DFT results

Task: estimate the WC result for Zr6PtSn (Pm-3).
Answer: average volume per atom 20 Å³ per atom

Task: estimate the rVV10 result for C₁₄H₁₂N₂Se₄ (P-1, #2) (P = 2 GPa).
Answer: average volume per atom 11 Å³ per atom

Q: What does r2SCAN give for TiMnIrRu (P42/mmc)?
A: The average volume per atom is 14 Å³ per atom.

Task: estimate the PET-MAD-S 1.6+D3(BJ) (machine-learned potential) result for CO₂ (P4₂/mnm, #136).
Answer: average volume per atom 14 Å³ per atom
In experiments on CO2 (Pa-3), the volume is 14.82 Å³/atom (150 K, diffraction).

Q: What does MACE-MPA-0 (machine-learned potential) give for Sr₈NbRuO₁₂ (R-3, #148)?
A: The average volume per atom is 16 Å³ per atom.

Q: What does SCAN give for Ga2AsBi (I-42d) (at 1.5 GPa)?
A: The average volume per atom is 26 Å³ per atom.

Task: estimate the PBEsol+D3(BJ) result for cubic antiperovskite Ca₃GeO (P = 1 GPa).
Answer: average volume per atom 19 Å³ per atom
As measured, Ca3GeO (Pm-3m) at ambient pressure has a volume of 21.14 Å³/atom (diffraction).

Task: estimate the PBEsol result for ZnPo (F-43m).
Answer: average volume per atom 31 Å³ per atom
In experiments on ZnPo (F-43m), the volume is 31.39 Å³/atom (diffraction).

Q: What does PBEsol give for La₄AlSbSe₂ (P2/m, #10)?
A: The average volume per atom is 30 Å³ per atom.

Task: estimate the MACE-MPA-0 (machine-learned potential) result for Y₂Co₆Al₃B (P-6m2, #187) (-1% strain applied along the [0001] axis).
Answer: average volume per atom 14 Å³ per atom

Task: estimate the LDA result for ZrRuCoAl (F-43m, #216).
Answer: average volume per atom 14 Å³ per atom

Task: estimate the PBEsol result for Sc₂PtCoGa₄ (Amm2, #38).
Answer: average volume per atom 16 Å³ per atom

Task: estimate the PBEsol result for Ca₄SeTe₃ (Cmmm, #65).
Answer: average volume per atom 30 Å³ per atom

Task: estimate the MACE-MPA-0 (machine-learned potential) result for Ni₄BSi (P4/mmm, #123).
Answer: average volume per atom 11 Å³ per atom

Q: What does PET-OMat-S (machine-learned potential) give for MgCoCu₂B (P4/mmm, #123)?
A: The average volume per atom is 12 Å³ per atom.

Q: What does PBEsol give for Hf₄Pt₂In₅ (P2/m, #10) (biaxial ε_∥ = -0.75%, (001) plane)?
A: The average volume per atom is 20 Å³ per atom.

Task: estimate the HSE06 result for Sr₂AgAuBi₂ (P-4m2, #115).
Answer: average volume per atom 30 Å³ per atom

Task: estimate the r2SCAN result for Hf2TiFe4Ge4 (Immm) (remark: doubtful).
Answer: average volume per atom 15 Å³ per atom

Q: What does r2SCAN give for Zr₂Au₂Al₃Ga (Fmmm, #69)?
A: The average volume per atom is 17 Å³ per atom.

Task: estimate the SCAN result for Ti2Cr (I4/mmm).
Answer: average volume per atom 15 Å³ per atom

Q: What does PET-MAD-S 1.6 (machine-learned potential) give for RaAs₂O₆ (P-31m, #162) (+1.6% strain applied along the [1-100] axis)?
A: The average volume per atom is 14 Å³ per atom.

Task: estimate the PBEsol result for γ-TeO₂ (-2% strain applied along the [001] axis).
Answer: average volume per atom 15 Å³ per atom
Experiment gives unstrained TeO2 (P212121) a volume of 15.23 Å³/atom (diffraction).

Task: estimate the r2SCAN result for IrMn3Ag2 (Pm) (-3% biaxial strain in the (001) plane).
Answer: average volume per atom 15 Å³ per atom

Q: What does r²SCAN+D3(BJ) give for C₆H₁₀BrNPbS₂ (P-1, #2)?
A: The average volume per atom is 12 Å³ per atom.